First-principles data

With DFT-r2SCAN, we obtain for Nb$_{8}$V$_{3}$N$_{12}$ (R$\bar{3}$m) a shear modulus of 177 GPa and a Young's modulus of 440 GPa. With DFT-r2SCAN, we obtain for Ba$_{2}$LaTi$_{3}$H$_{3}$O$_{6}$ (P6$_{3}$/mmc) a shear modulus of 65 GPa and a Young's modulus of 166 GPa. With DFT-r2SCAN, we obtain for LiMoN2 (P63/mmc) a shear modulus of 75 GPa and a Young's modulus of 197 GPa. With DFT-PBEsol, we obtain for Ta5PtC4 (P63/mmc) a shear modulus of 141.3 GPa and a Young's modulus of 368 GPa. Calculations on Mn$_{11}$W$_{3}$N$_{14}$ (C2) with DFT-r2SCAN yield a shear modulus of 48 GPa and a Young's modulus of 129 GPa. With DFT-r2SCAN, we obtain for LiLa$_{2}$YHfTiO$_{9}$ (P$\bar{1}$) a shear modulus of 76 GPa and a Young's modulus of 191 GPa. With DFT-r2SCAN, we obtain for Sc$_{3}$CrC$_{2}$N$_{2}$ (P6$_{3}$/mmc) a shear modulus of 147 GPa and a Young's modulus of 355 GPa. Calculations on La$_{2}$HfO$_{5}$ (Pnma) with DFT-r2SCAN yield a shear modulus of 55 GPa and a Young's modulus of 143 GPa. With r2SCAN+rVV10, we obtain for ZnSnP2 (P-4m2) a shear modulus of 44 GPa and a Young's modulus of 110 GPa. Calculations on MgNbO$_{3}$ (R3c) with DFT-r2SCAN yield a shear modulus of 86 GPa and a Young's modulus of 222 GPa. With DFT-r2SCAN, we obtain for Ca2TiReO6 (P21/c) a shear modulus of 97 GPa and a Young's modulus of 250 GPa. With DFT-r2SCAN, we obtain for SrFe$_{2}$TeO$_{6}$ (Cmc2$_{1}$) a shear modulus of 42 GPa and a Young's modulus of 110 GPa. Calculations on LiCoMn3O8 (P213) with r2SCAN+U yield a shear modulus of 77 GPa and a Young's modulus of 194 GPa. Calculations on Na3SiB3O8 (P-4) with DFT-r2SCAN yield a shear modulus of 69 GPa and a Young's modulus of 175 GPa. Calculations on TiW4SiB2 (I4/mcm) with DFT-r2SCAN yield a shear modulus of 189 GPa and a Young's modulus of 470 GPa. Calculations on Fe$_{3}$InO$_{6}$ (Ia$\bar{3}$) with r2SCAN+U yield a shear modulus of 74 GPa and a Young's modulus of 198 GPa. Calculations on Cd$_{3}$Te$_{2}$Se (Imm2) with r2SCAN+rVV10 yield a shear modulus of 14 GPa and a Young's modulus of 38 GPa. Calculations on RbAgFeF$_{6}$ (Cccm) with r2SCAN+U yield a shear modulus of 28 GPa and a Young's modulus of 73 GPa. With r2SCAN+U, we obtain for Cu$_{8}$Cd$_{2}$Fe$_{4}$Sc$_{2}$Sb$_{2}$O$_{21}$ (P1) a shear modulus of 40 GPa and a Young's modulus of 109 GPa. Calculations on V$_{2}$Cr$_{4}$Ga$_{3}$N$_{3}$ (Cmcm) with DFT-r2SCAN yield a shear modulus of 106 GPa and a Young's modulus of 257 GPa. With r2SCAN+rVV10, we obtain for LiY$_{2}$ZrON$_{3}$ (R3m) a shear modulus of 74 GPa and a Young's modulus of 190 GPa. Calculations on SrPbSb$_{2}$O$_{8}$ (P$\bar{1}$) with DFT-r2SCAN yield a shear modulus of 69 GPa and a Young's modulus of 179 GPa. Calculations on Mg$_{7}$VO$_{8}$ (Pmmm) with r2SCAN+U yield a shear modulus of 131 GPa and a Young's modulus of 313 GPa. With DFT-r2SCAN, we obtain for Ca2Y2MnFeZr2O12 (Cc) a shear modulus of 73 GPa and a Young's modulus of 191 GPa. With r2SCAN+U, we obtain for GeVO(PO4) (P-1) a shear modulus of 46 GPa and a Young's modulus of 101 GPa. Calculations on Fe$_{3}$CrC$_{2}$O$_{4}$F$_{12}$ (Cm) with r2SCAN+rVV10 yield a shear modulus of 36 GPa and a Young's modulus of 92 GPa. Calculations on TiW$_{3}$Mn$_{4}$ (P$\bar{4}$m2) with DFT-r2SCAN yield a shear modulus of 80 GPa and a Young's modulus of 200 GPa. With r2SCAN+U, we obtain for LTO La$_{2}$NiO$_{4}$ a shear modulus of 70 GPa and a Young's modulus of 181 GPa. With r2SCAN+U, we obtain for Fe$_{2}$WO$_{6}$ (Cmc2$_{1}$) a shear modulus of 28 GPa and a Young's modulus of 71 GPa. Calculations on Ta2V6Fe4Ru12ZnGe7 (F-43m) with DFT-r2SCAN yield a shear modulus of 79 GPa and a Young's modulus of 212 GPa. Calculations on Ti5Si3 (P63/mcm) with DFT-r2SCAN yield a shear modulus of 103 GPa and a Young's modulus of 250 GPa. Experimentally, it has a shear modulus of 96 GPa (single crystal, Hill average of elastic constants measured by resonance) and a Young's modulus of 235 GPa (polycrystal, nanoindentation at 50 mN). Calculations on NiPd$_{6}$Hg$_{5}$ (P4/mmm) with DFT-r2SCAN yield a shear modulus of 37 GPa and a Young's modulus of 101 GPa.